DFT results

| compound | symmetry | system | theory | remark | result | expt. |
|---|---|---|---|---|---|---|
| Sr3TaAs3O | Pnma | - | r2SCAN, harmonic | - | lowest optical phonon at Γ (negative if imaginary) by r2SCAN 25 cm⁻¹; highest phonon at Γ without the LO shift by r2SCAN 674 cm⁻¹; lowest phonon among the waves that double the cell (negative if imaginary) by r2SCAN 19 cm⁻¹; most imaginary phonon (negative, or 0 if there is none) by r2SCAN 0 cm⁻¹; top of the phonon spectrum by r2SCAN 692 cm⁻¹; mean phonon frequency by r2SCAN 171 cm⁻¹ | - |
| CaScAlSiO6 | P2_1/c | - | r2SCAN meta-GGA | - | bulk modulus 117 GPa | - |
| BaZnPF | P4/nmm | - | r2SCAN meta-GGA | - | formation energy -2.11 eV per atom | - |
| Ru2B3 | P6_3/mmc | - | r2SCAN meta-GGA | - | volume 9.4 Å³ per atom | volume 9.36 Å³/atom (diffraction) |
| MnFe7 | Pmmm | - | r2SCAN meta-GGA | - | largest atomic moment 3.39 μB; magnetisation 2.68 T; size of the spin polarisation at Fermi level 64 %; lead of parallel spins over the best other order 9 meV per magnetic atom | - |
| Zr4Co7Si6 | Im-3m | - | r2SCAN meta-GGA | - | bulk modulus 189 GPa | - |
| hexagonal Pd2Ge | P-62m | - | PBEsol with the coupling to phonons | - | Sommerfeld coefficient γ 1.94 mJ/(mol K²) | - |
| BaIrIn2 | Cmcm | - | optB86b-vdW | - | magnetic moment 0.00 μB per atom | - |
| CsPt2S3 | R-3m | - | r2SCAN meta-GGA | - | bulk modulus 35 GPa | - |
| GaSe2 | P-1 | - | DD-r2SCANH with spin-orbit coupling | - | theoretical band gap 1.62 eV | - |
| Ni6Zn2C | Fm-3m | - | r2SCAN, for the best-conducting or the mean polarisation | above a zero of ε1 at 0.21 eV that is too damped to count | energy of the lowest plasmon for the best-conducting or the mean polarisation 14.85 eV | - |
| HfZrN2 | P4/mmm | (210) surface | r2SCAN meta-GGA | - | work function 2.43 eV | - |